Calculated properties

Task: estimate the HSEsol result for In$_{4}$N$_{2}$PAs (space group I$\bar{4}$, #82) (under biaxial strain of +1.5% in the (001) plane).
Answer: volume per atom 20 A^3/atom

Q: What does rVV10 give for YAlSe$_{3}$ (space group R3m, #160)?
A: The volume per atom is 25 A^3/atom.

Q: What does HSE12s give for half-Heusler HfIrAs (space group F-43m)?
A: The volume per atom is 18 A^3/atom.

Task: estimate the GGA-PBEsol result for Fr2RbH3 (space group I4/mmm).
Answer: volume per atom 30 A^3/atom

Q: What does GGA-PBEsol give for La$_{3}$SbBiAs (space group C2/c, #15)?
A: The volume per atom is 32 A^3/atom.

Task: estimate the PET-OMAD-S+D3(BJ) (machine-learned potential) result for Ag$_{2}$HfBr$_{2}$Cl$_{4}$ (space group C2/m, #12).
Answer: volume per atom 24 A^3/atom

Task: estimate the GGA-PBEsol result for RuPd$_{5}$ (space group P$\bar{6}$2m, #189) (ε_[11$\bar{2}$0] = +1.5%, uniaxial).
Answer: volume per atom 14 A^3/atom

Q: What does HSE06+D3(BJ) give for SnSTe (space group P2$_{1}$/c, #14)?
A: The volume per atom is 31 A^3/atom.

Q: What does HSE06 give for SrCa$_{3}$Sb$_{8}$ (space group Cm, #8)?
A: The volume per atom is 30 A^3/atom.

Q: What does HSE12 give for InScAl3N5 (space group R3m) (+1.2% uniaxial strain along [0001])?
A: The volume per atom is 12 A^3/atom.

Task: estimate the PET-OMAD-S+D3(BJ) (machine-learned potential) result for Ga$_{2}$TeSe (space group Pm, #6).
Answer: volume per atom 25 A^3/atom

Task: estimate the SCAN result for Mo$_{2}$PtRh (space group Cmmm, #65).
Answer: volume per atom 15 A^3/atom

Task: estimate the PET-MAD-S 1.6+D3(BJ) (machine-learned potential) result for LiIO3 (space group P63) (at 10 GPa).
Answer: volume per atom 11 A^3/atom
In experiments on LiIO3 (P63) at ambient pressure, the volume is 13.44 Å³/atom (diffraction).

Task: estimate the r2SCAN+rVV10 result for Ti$_{5}$Ir$_{3}$ (space group P4/mmm, #123).
Answer: volume per atom 15 A^3/atom

Q: What does PET-MAD-S 1.6 (machine-learned potential) give for Lu$_{2}$C$_{3}$N$_{6}$ (space group R32, #155) (under biaxial strain of +1.5% in the (10$\bar{1}$0) plane)?
A: The volume per atom is 15 A^3/atom.
In the lab, unstrained Lu2C3N6 (R32) shows a volume of 15.16 Å³/atom (293 K, diffraction).

Task: estimate the MACE-MPA-0 (machine-learned potential) result for Ba$_{2}$Au$_{2}$Sn (space group Immm, #71) (under biaxial strain of +3% in the (100) plane).
Answer: volume per atom 32 A^3/atom